Simulation summary

formula	symmetry	case	method	result	measured
Na3As-type rubidium antimonide	-	-3% strain applied along the [1-100] axis	PBEsol	a 6.171 Å; unit cell dimension c 11.17 Å; ρ_calc 3.338 g/cc; mean nearest-neighbor separation 3.636 Å; shortest bond length from Rb to its first coordination sphere 3.563 Å; distance from rubidium to the furthest atom in its first coordination sphere 4.126 Å	unstrained Rb3Sb (Na3As type, P63/mmc): a = 6.28 Å; unstrained Rb3Sb (cubic): density 3.64 g/cm³ (X-ray density)
Ni3Cu3Al2	P-4m2	(110)-plane biaxial strain: -1.5%	PBEsol	a 3.651 Å; unit cell dimension c 6.716 Å; ρ_calc 7.808 g/cc; mean nearest-neighbor separation 2.464 Å; shortest bond length from Ni to its first coordination sphere 2.448 Å; distance from nickel to the furthest atom in its first coordination sphere 2.618 Å	-
Nb2TiVSi4	Pmm2	-	PBEsol	a 3.269 Å; unit cell dimension b 7.797 Å; unit cell dimension c 4.601 Å; ρ_calc 5.621 g/cc; mean nearest-neighbor separation 2.558 Å; shortest bond length from V to its first coordination sphere 2.511 Å	-
Gd2LaNi4P4	Immm	-	PBE+U	a 3.939 Å; unit cell dimension b 3.995 Å; unit cell dimension c 23.01 Å	-
ordered Ga0.2Al0.8As0.8Sb0.2	R3m	(0001)-plane biaxial strain: -2.4%	PBE	a 4.030 Å; unit cell dimension c 51.20 Å; ρ_calc 4.148 g/cc; mean nearest-neighbor separation 2.483 Å; shortest bond length from Sb to its first coordination sphere 2.578 Å; distance from antimony to the furthest atom in its first coordination sphere 2.674 Å	-
hexagonal diamond (carbon)	-	(0001)-plane biaxial strain: +1.6%	PBE	a 2.553 Å; unit cell dimension c 4.181 Å; ρ_calc 3.380 g/cc; mean nearest-neighbor separation 1.564 Å; shortest bond length from C to its first coordination sphere 1.564 Å; distance from carbon to the furthest atom in its first coordination sphere 1.567 Å	unstrained C (P63/mmc): a = 2.52, c = 4.12 Å (diffraction); unstrained C (phase not stated): density 2200 kg/m³ (293 K, solid carbon)
SmB5P	P4mm	+1.2% strain applied along the [001] axis	PBE	a 4.230 Å; unit cell dimension c 4.590 Å; ρ_calc 4.758 g/cc; mean nearest-neighbor separation 1.866 Å; shortest bond length from P to its first coordination sphere 1.853 Å; distance from phosphorus to the furthest atom in its first coordination sphere 2.029 Å	-
Na5H7Se4O18	P-1	(010)-plane biaxial strain: +1.2%	r²SCAN	a 5.994 Å; unit cell dimension b 7.189 Å; unit cell dimension c 9.952 Å; ρ_calc 2.998 g/cc; mean nearest-neighbor separation 1.506 Å; shortest bond length from Na to its first coordination sphere 2.264 Å	Na5H7Se4O18 (P-1): a = 5.954 Å (diffraction, on the paper's own axes)
CoNi2Si6	I4/mmm	-	PBE	a 3.824 Å; unit cell dimension c 16.13 Å; ρ_calc 4.855 g/cc; mean nearest-neighbor separation 2.324 Å	-
TiVGe4	F222	-	PBEsol	a 4.904 Å; unit cell dimension b 8.417 Å; unit cell dimension c 8.655 Å; ρ_calc 7.238 g/cc; mean nearest-neighbor separation 2.583 Å; shortest bond length from V to its first coordination sphere 2.585 Å	-
sodium niobate	R3m	(0001)-plane biaxial strain: +1.6%	r²SCAN	a 5.671 Å; unit cell dimension c 6.820 Å; ρ_calc 4.299 g/cc; mean nearest-neighbor separation 2.018 Å; shortest bond length from O to its first coordination sphere 1.889 Å; distance from oxygen to the furthest atom in its first coordination sphere 2.114 Å	unstrained NaNbO3 (lueshite, Pbcm): density 4.44 g/cm³
Hf5CN4	R-3m	-	PBEsol	a 3.197 Å; unit cell dimension c 39.02 Å; ρ_calc 13.86 g/cc; mean nearest-neighbor separation 2.248 Å; shortest bond length from N to its first coordination sphere 2.242 Å; distance from nitrogen to the furthest atom in its first coordination sphere 2.292 Å	-
FeCo2Ni4Cu	Pmm2	-	PBEsol	a 3.497 Å; unit cell dimension b 3.518 Å; unit cell dimension c 6.877 Å; ρ_calc 9.262 g/cc; mean nearest-neighbor separation 2.440 Å	-
BaPbZr2O6	Pmm2	-1% strain applied along the [010] axis	PBEsol	a 4.173 Å; unit cell dimension b 8.242 Å; unit cell dimension c 4.217 Å; ρ_calc 7.133 g/cc; mean nearest-neighbor separation 2.174 Å; shortest bond length from Ba to its first coordination sphere 2.850 Å	-
MgZn6O7	Imm2	(001)-plane biaxial strain: +2%	PBE	a 3.341 Å; unit cell dimension b 23.35 Å; unit cell dimension c 4.473 Å; ρ_calc 5.030 g/cc; mean nearest-neighbor separation 2.005 Å; shortest bond length from Mg to its first coordination sphere 1.988 Å	-
Mg3P2	Pn-3m	-0.75% biaxial strain in the (111) plane	PBE	a 5.999 Å; ρ_calc 2.075 g/cc; mean nearest-neighbor separation 2.591 Å; shortest bond length from P to its first coordination sphere 2.589 Å; distance from phosphorus to the furthest atom in its first coordination sphere 2.609 Å; lattice strain perpendicular to the (111) planes 0.422 %	unstrained Mg3P2 (Pn-3m): a = 5.92 Å (diffraction); unstrained Mg3P2 (anti-Mn2O3 type, Ia-3): density 2.06 g/cm³ (298 K)
WGa2B2	Imm2	(100)-plane biaxial strain: -2.4%	PBE	a 3.294 Å; unit cell dimension b 6.940 Å; unit cell dimension c 5.449 Å; ρ_calc 9.197 g/cc; mean nearest-neighbor separation 2.040 Å; shortest bond length from B to its first coordination sphere 1.700 Å	-
ScNbO4	P-4m2	at 4 GPa	PBE	a 3.497 Å; unit cell dimension c 5.198 Å; ρ_calc 5.273 g/cc; mean nearest-neighbor separation 2.011 Å; shortest bond length from Nb to its first coordination sphere 1.973 Å; distance from niobium to the furthest atom in its first coordination sphere 1.973 Å	-
ordered Ge0.25Si0.75O2	C2	-	PBEsol	a 7.096 Å; unit cell dimension b 7.089 Å; unit cell dimension c 6.988 Å; ρ_calc 2.691 g/cc; mean nearest-neighbor separation 1.633 Å; interaxial angle β in the conventional cell 90.27 degrees	-
Ru2CoNiSi8	C2/m	-1% biaxial strain in the (001) plane	PBE	a 13.93 Å; unit cell dimension b 3.806 Å; unit cell dimension c 6.430 Å; ρ_calc 5.389 g/cc; mean nearest-neighbor separation 2.328 Å; shortest bond length from Si to its first coordination sphere 2.184 Å	-
ordered CdS0.25Se0.5Te0.25	P3m1	(0001)-plane biaxial strain: -0.75%	r²SCAN	a 4.338 Å; unit cell dimension c 14.37 Å; ρ_calc 5.441 g/cc; mean nearest-neighbor separation 2.636 Å; shortest bond length from Se to its first coordination sphere 2.656 Å; distance from selenium to the furthest atom in its first coordination sphere 2.663 Å	-
CsNbO3	Amm2	-	PBE	a 3.653 Å; unit cell dimension b 7.209 Å; unit cell dimension c 7.332 Å; ρ_calc 4.710 g/cc; mean nearest-neighbor separation 2.091 Å; min. NN distance for Nb 1.792 Å	-
6H-silicon carbide	P6_3mc	-	PBEsol	a 3.084 Å; unit cell dimension c 15.13 Å; ρ_calc 3.204 g/cc; mean nearest-neighbor separation 1.889 Å; shortest bond length from C to its first coordination sphere 1.888 Å; distance from carbon to the furthest atom in its first coordination sphere 1.897 Å	a = 3.08, c = 15.1 Å (6H, 300 K), density 3.211 g/cm³ (6H, 293 K)
K2MnGe2O6	C2221	-	PBE+U	a 6.564 Å; unit cell dimension b 10.27 Å; unit cell dimension c 11.03 Å	-